Simulation summary

Within HSE, GeSiC2 (space group P-6m2) is found to have a calculated bandgap energy of 2.30 eV. Within PBE0, LaBiAl2O6 (space group I-42m) is found to have a calculated bandgap energy of 4.36 eV. BaZrO3 (space group I4/mcm) was studied in HSE06@PBE, where its calculated bandgap energy equals 5.10 eV. As measured, BaZrO3 (Pm-3m) has a band gap of 4.93 eV (powder, diffuse reflectance). rock salt magnesium selenide was studied in PBE0, where its calculated bandgap energy equals 3.40 eV. When MgSe (zincblende, F-43m) is measured, the band gap is 4.0 eV. Within r²SCAN, rock-salt SnSe (space group Fm-3m) is found to have a calculated bandgap energy of 0.00 eV. In the lab, SnSe (phase not stated) shows a band gap of 0.9 eV (indirect, bulk). Within HSE06@PBE, GeSi7 (space group P-43m) is found to have a calculated bandgap energy of 0.97 eV. Within GW (G0W0@PBE), AlTaO4 (aluminum tantalate) (space group P-4m2) is found to have a calculated bandgap energy of 4.58 eV. Within GGA-PBEsol, MoCr2Si6 (space group C222) (-0.8% biaxial strain in the (001) plane) is found to have a calculated bandgap energy of 0.22 eV.